compound; symmetry; system; method; volume [Å³ per atom]; experimental value
δ-niobium nitride; -; -; DFT-PBEsol; 10.5; volume = 10.52 Å³/atom (diffraction)
PbZnTe₂; I4/mcm; -; DFT-PBEsol; 27.2; -
KLaHfTiO₆; F4̄3m; at 4 GPa; DFT-r2SCAN; 12.5; -
GeC7; P-43m; +1% biaxial strain in the (001) plane; DFT-r2SCAN; 7.3; -
Ba₂LaRuO₆; C2/m; at 5 GPa; MACE-MPA-0 (machine-learned potential); 15.5; Ba2LaRuO6 (P-1) at ambient pressure: volume = 15.59 Å³/atom (diffraction)
CoNi₂Si₆; Immm; under uniaxial strain of +1% in the [010] direction; PET-MAD-S 1.6 (machine-learned potential); 12.7; -
Ga₂AlAs₃; P3m1; P3m1 ordering, 17% unlike pairs; DFT-PBE; 23.7; -
8H-zinc sulfide; P6₃mc; at 6 GPa; DFT (LDA); 17.8; ZnS (8-layer polytype, P63mc) at ambient pressure: volume = 19.71 Å³/atom (diffraction)
Gd₂Ir₃Al₉; Cmcm; -; PBE+U; 17.0; -
rhombohedral tin telluride; -; -; DFT (LDA); 30.3; SnTe (Fm-3m): volume = 31.11 Å³/atom (diffraction)
defect chalcopyrite cadmium indium telluride; -; -; PET-OMAD-S (machine-learned potential); 34.4; volume = 34.10 Å³/atom (diffraction)
TiNb₄C₂N₃; R3̄m; -; DFT-PBEsol; 10.6; -
magnesium peroxide; R3̄m; -; DFT-PBE; 10.3; -
SnTe₂O₆; Pa3̄; -; DFT-PBE; 17.8; -
AgLiBeS₂; I4̄m2; -; SevenNet-0 (machine-learned potential); 15.6; -
ThCo2Ge2; P4/nmm; -; DFT-PBEsol; 16.0; -
Cd₃S₂Te; P3m1; (0001) in-plane biaxial strain of -1%; CHGNet 0.3.0 (machine-learned potential); 28.9; -
PdPt₂Co₃O₆; C2/m; (001) in-plane biaxial strain of +1.2%; DFT-PBEsol; 10.3; -
Cu₂NF; P4̄m2; at 10 GPa; DFT-PBEsol; 10.6; -
Ni₄Mg₃Si₃; Pm; -; SevenNet-0 (machine-learned potential); 14.2; -
B20 RhSn; -; under uniaxial strain of -1% in the [110] direction; DFT-r2SCAN; 17.1; unstrained RhSn (P213): volume = 16.90 Å³/atom (diffraction)
Zn3Sb2; P42/nmc; -; DFT-PBEsol; 24.1; -
ordered MnSe₀.₅Te₀.₅; C222; under uniaxial strain of -1% in the [001] direction; DFT-PBEsol; 25.6; -
MnSnO₄; Cmmm; -; LDA+U; 10.6; -